{"formula": "ordered SrIn2.5Al0.5", "sg": "No. 123", "xc": "DFT-r2SCAN", "magnetization M [μB per atom]": 0.00}
{"formula": "LiPd2Zn", "sg": "No. 225", "xc": "phonons alone in r²SCAN, at 300 K", "r2SCAN electron mean free path at 300 K [nm]": 39.4}
{"formula": "La3TiSb5", "sg": "No. 193", "xc": "r²SCAN+rVV10", "magnetization M [μB per atom]": 0.00}
{"formula": "In3SeCl7", "sg": "P3m1", "xc": "HSE06+D3", "magnetization M [μB per atom]": 0.00}
{"formula": "Sr2UO5", "sg": "No. 14", "case": "temperature: 300", "xc": "Boltzmann equation in r²SCAN", "average κ_L at 300 K (BTE, r2SCAN) [W/mK]": 1.86, "lowest directional κ_L at 300 K (r2SCAN) [W/mK]": 1.68, "lattice thermal conductivity anisotropy κ_max/κ_min at 300 K (r2SCAN)": 1.2, "r2SCAN average phonon linewidth-to-frequency ratio at 300 K [%]": 3.8, "coherence fraction κ_C/(κ_P + κ_C) at 300 K from r2SCAN BTE calculations [%]": 23}
{"formula": "TiTa2Re", "sg": "No. 225", "xc": "PET-OMAD, Reuss's bound at 300 K (on a structure that the potential relaxed and DFT didn't)", "MLFF Reuss bound on the bulk modulus at T = 300 K [GPa]": 196}
{"formula": "YIrC2", "sg": "Amm2", "xc": "anisotropic Eliashberg theory in PBEsol", "anisotropic Eliashberg T_c [K]": 0.6}
{"formula": "BaZnInPb2", "sg": "No. 107", "xc": "DFT-r2SCAN", "unscreened plasma frequency ω_p from the r²SCAN functional [eV]": 5.52, "300 K resistivity of 8-nm-wide square nanowires calculated with the r²SCAN functional [μΩ·cm]": 27.4, "r2SCAN electron-phonon resistivity at 77 K in the Ziman approximation [μΩ·cm]": 3.72, "phonon-limited (1/ρ)(dρ/dT) at T = 300 K from r2SCAN [% per K]": 0.34, "Drude relaxation time at 300 K (r2SCAN) [fs]": 9.8, "electrical resistivity anisotropy ratio (max/min)": 7.99}
{"formula": "pyrite-type platinum dibismuthide", "experiment": "volume 25.09 Å³/atom (diffraction)", "xc": "r²SCAN+rVV10", "atomic volume [Å³/atom]": 25.4}
{"formula": "PdGaO2", "sg": "R-3m", "xc": "r²SCANh", "theoretical bandgap energy [eV]": 0.00}
{"formula": "Li2CdTiO4", "sg": "No. 121", "xc": "DFT-r2SCAN", "ε_inf": 3.63, "wavenumber of the lowest optical phonon at the Γ point [cm⁻¹]": 123, "highest Γ-point phonon frequency including LO–TO splitting [cm⁻¹]": 819}
{"formula": "Cs2TiBr6", "sg": "Fm-3m", "experiment": "band gap 1.8 eV (indirect)", "xc": "evGW0", "theoretical bandgap energy [eV]": 4.48}
{"formula": "PtAuAl4", "sg": "R-3m", "xc": "DFT-r2SCAN", "mass per unit volume [g/cc]": 7.84, "cohesive energy E_c [eV per atom]": 4.64, "density of states at the Fermi energy [per eV per atom]": 0.34}
{"formula": "Cu2ZnHfTe4", "sg": "P-42m", "xc": "DFT-r2SCAN", "formation energy from the elements [eV per atom]": -0.53}
{"formula": "Swarts reagent", "sg": "No. 40", "case": "start: r²SCAN", "xc": "G0W0 from r²SCAN", "minimum over k of E_c(k) − E_v(k) in r2SCAN-based G0W0 [eV]": 8.06, "direct QP gap minus fundamental QP gap (G_0W_0 from r2SCAN) [eV]": 0.54}
{"formula": "dirubidium tungstate", "sg": "No. 227", "experiment": "Rb2WO4 (C2/m): volume 20.38 Å³/atom (diffraction)", "xc": "DFT-r2SCAN", "atomic volume [Å³/atom]": 19.7}